With DFT-r2SCAN, we obtain for the potassium indium selenide KInSe2 (R-3m) an average volume per atom of 27 Å³/atom. Measurements on KInSe2 (C2/c) find a volume of 31.17 Å³/atom (diffraction).
Calculations on BiScO3 (R3c) with DFT-r2SCAN yield an average volume per atom of 14 Å³/atom. When BiScO3 (C2) is measured, the volume is 13.73 Å³/atom (diffraction).
With DFT-r2SCAN, we obtain for the yttrium silver selenide YAgSe2 (P3m1) an average volume per atom of 26 Å³/atom.
Calculations on fluorite-type NbH2 with DFT-r2SCAN yield an average volume per atom of 8 Å³/atom. As measured, it has a volume of 7.92 Å³/atom (diffraction).
Calculations on the magnesium zirconium fluoride MgZrF6 (Fm-3m) with DFT-r2SCAN yield an average volume per atom of 16 Å³/atom.
Calculations on rock salt ThAs with r2SCAN+rVV10 yield an average volume per atom of 27 Å³/atom. Measurements on it find a volume of 26.62 Å³/atom (diffraction).
Calculations on the chromium gallium nitride Cr3GaN (P-4m2) with DFT-r2SCAN yield an average volume per atom of 13 Å³/atom.
Calculations on HgBeTe2 (I-42d) with DFT-r2SCAN yield an average volume per atom of 28 Å³/atom.
With r2SCAN+rVV10, we obtain for the zinc beryllium selenide Zn3BeSe4 (P-43m) an average volume per atom of 21 Å³/atom.